First-principles data

formula & symmetry & functional & ΔEf [eV per atom] & lab value \\
\hline
NaCl-type lutetium nitride & - & optB86b-vdW & -2.00 & formation enthalpy -72.2 kcal/mol, or -1.57 eV/atom (NaCl type) \\
lanthanum tetraboride & P4/mbm, #127 & RPBE & -0.56 & - \\
brunogeierite (iron orthogermanate) & - & vdW-DF3-opt2 & -1.40 & - \\
Ce-Rh compound CeRh3 & Pm-3m, #221 & DFT-LDA & -0.58 & - \\
barium zinc vanadium oxide Ba2ZnV2O8 & P2_1/c, #14 & r2SCANh & -2.85 & - \\
TmPt2 & Fd-3m & revTPSS & -1.09 & - \\
tetrapotassium hexaniobate & Pna2_1, #33 & GGA-PBE & -2.59 & - \\
rutile-type nickel fluoride & - & GGA-PBE & -1.71 & formation enthalpy -159.5 kcal/mol (rutile) \\
lanthanum hexaboride & Pm-3m, #221 & revPBE & -0.56 & formation enthalpy -400.4 kJ/mol (298 K, solution calorimetry in Pt) \\
spinel manganese ferrite & - & HSE & -1.85 & formation enthalpy -1.814 eV/atom (spinel, 298 K, galvanic cell EMF) \\
kesterite CZTS & - & r²SCAN & -0.57 & formation enthalpy -468 kJ/mol (at 298 K, by reaction calorimetry from simple sulphides) \\
cobalt titanium silicide Co2TiSi & Fm-3m, #225 & AM05 & -0.74 & formation enthalpy -245.6 kJ/mol, or -0.6364 eV/atom (powder, 298 K, high-temperature direct synthesis calorimetry) \\
Eu2ZnGe2OS6 & P-42_1m, #113 & HSEsol & -1.40 & - \\
tetragonal BiOI & P4/nmm & GGA-PBEsol & -1.01 & - \\
rutile SnO2 & P42/mnm & r2SCAN+rVV10 & -1.95 & formation enthalpy -577.6 kJ/mol, or -1.995 eV/atom (tetragonal, 298.15 K) \\
1T-zirconium disulfide & - & GGA-PBEsol & -1.57 & formation enthalpy -135.3 kcal/mol (298 K) \\
Heusler Ni2HfAl & Fm-3m & revTPSS & -0.62 & formation enthalpy -232.8 kJ/mol (high-temperature direct synthesis calorimetry) \\
copper aluminate spinel & - & r2SCAN+D4 & -2.56 & formation enthalpy -2.6984 eV/atom (298 K) \\
Ca5(BO3)3F & Cm, #8 & revPBE & -2.86 & - \\
Ba5Ta4O15 & P-3m1 & PBE+D3 & -3.10 & - \\
tungsten boride W5B21 & P6_3/m, #176 & HSEsol & -0.24 & - \\
sodium trihydrogen selenite & P2_1/c, #14 & HSE & -1.03 & formation enthalpy -1316.6 kJ/mol (single crystal, 298.15 K, solution/reaction calorimetry) \\
cadmium chloride & R-3m, #166 & GGA-PBE & -1.14 & formation enthalpy -389 kJ/mol (C19, 298 K) \\
cubic Laves phase ScIr2 & - & r2SCAN+D4 & -0.81 & formation enthalpy -198.9 kJ/mol (powder, direct synthesis calorimetry) \\
hydrophilite (calcium chloride) & - & MS2 & -2.57 & formation enthalpy -795.1 kJ/mol (298 K, Kubaschewski thermochemical tables) \\
cesium carbonate & P2_1/c, #14 & r²SCAN & -1.88 & formation enthalpy -1119 kJ/mol (298 K) \\
YAB (YAl3(BO3)4) & R32 & BLYP & -2.97 & - \\
lithium platinum boride Li2Pt3B & P4_332, #212 & r²SCAN & -0.61 & - \\
wurtz-kesterite Li2ZnSnSe4 & - & rev-vdW-DF2 & -0.81 & - \\
MgZn2-type ScFe2 & - & PBE0 & -0.07 & - \\
w-aluminum nitride & - & BEEF-vdW & -1.38 & formation enthalpy -76.5 kcal/mol (298 K) \\
V2CAs & P6_3/mmc, #194 & vdW-DF2 & -0.34 & - \\